First-principles data

Hf4GaSnN2 [P-6m2]; hybrid DFT (HSE06); calculated E$_g$ 0.00 eV
chalcopyrite AgTlSe$_2$ [#122]; HISS; calculated E$_g$ 0.48 eV [lab value: AgTlSe2 (phase not stated): band gap = 0.72 eV]
KRbTl$_2$O$_2$ [#8], -2.4% equibiaxial strain in (010); PBEsol+D3; calculated E$_g$ 1.11 eV
Ti$_2$MoS$_5$Se [#8]; r2SCAN+D3(BJ); calculated E$_g$ 0.00 eV
Fe$_2$BiSbO$_8$ [#71]; DFT (PBEsol) (remark: doubtful: the gap is so narrow that the bands may be crossed or inverted); calculated E$_g$ 0.04 eV
Cu$_2$ZrS$_3$ [#12]; mBJ; calculated E$_g$ 0.81 eV
LaBiO$_4$ [#15]; DFT (LDA); calculated E$_g$ 0.97 eV
Pb$_2$Nb$_2$O$_7$ [#36]; HISS; calculated E$_g$ 4.30 eV
Y$_3$AuCu$_2$ [#123]; LDA (VWN); calculated E$_g$ 0.00 eV
Cu$_2$CdSiS$_2$Te$_2$ [#5], -2% uniaxial deformation along [001]; hybrid DFT (HSE06); calculated E$_g$ 1.71 eV
LaLuO3 [Pnma]; hybrid DFT (HSE06); calculated E$_g$ 6.36 eV [lab value: optical gap = 5.6 eV (at an unstated temperature, on a single crystal)]
SnWS$_2$Se$_2$ [#8]; HISS+SOC; calculated E$_g$ 0.00 eV
ZrTiIr$_6$ [#123]; DFT (r2SCAN); calculated E$_g$ 0.00 eV
TaNb2C3 [P4/nmm]; DFT (LDA); calculated E$_g$ 0.00 eV
MnCu4In [F-43m], +3% uniaxial strain along [110], other dimensions held; DFT (r2SCAN); calculated E$_g$ 0.00 eV
InFeB$_2$O$_6$ [#148], uniaxial ε_[11$\bar{2}$0] = +2%, ε$_⊥$ = 0; hybrid DFT (HSE06) (remark: not the ground state); calculated E$_g$ 3.46 eV
MgCN$_2$ [#166], +0.5% uniaxial deformation along [0001]; GW (G0W0@r2SCAN); calculated E$_g$ 6.47 eV
GaBP$_2$ [#115], +0.8% uniaxial deformation along [100]; GW (G0W0@HSE06); calculated E$_g$ 1.54 eV
CaF2-type NiSi$_2$, biaxially strained by +2.25% in the (110) plane, cell otherwise fixed; HISS; calculated E$_g$ 0.00 eV
Ba$_2$InO$_3$Br [#129], -2% equibiaxial strain in (001); SOGGA11-X; calculated E$_g$ 5.39 eV
chalcopyrite AgAlS$_2$, +1.2% equibiaxial strain in (001); DFT (r2SCAN); calculated E$_g$ 2.47 eV [lab value: unstrained AgAlS2 (I-42d): band gap = 3.13 eV (single crystal, room-temperature gap)]
CaAl2Si2-type BaCd$_2$As$_2$ [#164], at 0.5 GPa; hybrid DFT (HSE06); calculated E$_g$ 0.98 eV [lab value: BaCd2As2 (CaAl2Si2-type trigonal, P-3m1) at ambient pressure: band gap = 0.4 eV (ceramic, four-probe electrical resistivity versus temperature)]
CuSc3As2Te2 [P-4m2]; hybrid DFT (HSE06); calculated E$_g$ 1.18 eV
HfGe$_2$ [#70]; SOGGA; calculated E$_g$ 0.00 eV [lab value: HfGe2 (Cmcm): band gap = 0 eV (a metal, no gap)]
MgAg$_2$SnSe$_4$ [#82]; GW (G0W0@r2SCAN); calculated E$_g$ 1.31 eV
La$_2$TaNbS$_8$ [#5]; GW (G0W0@HSE06); calculated E$_g$ 1.50 eV
CaMgGa$_3$ [#119], keeping the CaZnGa$_3$ lattice; HSE12; calculated E$_g$ 0.00 eV
LaYO3 [P-3m1], +2% uniaxial strain along [0001], other dimensions held; hybrid DFT (HSE06); calculated E$_g$ 5.53 eV
NaLiSe [#129]; HSE06@PBE; calculated E$_g$ 3.43 eV
Pd3Si2 [P-3m1]; hybrid DFT (HSE06); calculated E$_g$ 0.00 eV
TaTi$_3$CN$_3$ [#99]; DFT (r2SCAN); calculated E$_g$ 0.00 eV
LaLuAg$_2$Cu$_2$Zn$_6$ [#44], -1.6% equibiaxial strain in (010); DFT (r2SCAN); calculated E$_g$ 0.00 eV